DFT results

* ordered ZrSe0.5Te0.25S1.25 in Cm: HSE06+D3(BJ) theoretical band gap 0.94 eV
* Al5Co2Ta(100) in I4/mmm, d_slab = 7.8 Å: r²SCAN+rVV10 theoretical band gap 0.00 eV
* Mg3SSe2(100) in Immm, d_slab = 5.7 Å: HSE06 theoretical band gap 1.19 eV
* Re3S3Se2Te in Cm: LDA theoretical band gap 0.00 eV
* CoPd2Ni5 in Immm: PBEsol+DMFT theoretical band gap 0.00 eV
* InPS2Se2 in C2: r2SCAN theoretical band gap 2.03 eV
* Cd2Si2AsP3 in C2: PBEsol theoretical band gap 1.16 eV
* ZnO2(110) in Pa-3, d_slab = 8.6 Å: r2SCAN theoretical band gap 1.86 eV [measured: ZnO2 (Pa-3): band gap 4.5 eV (nanostructure, optical measurement)]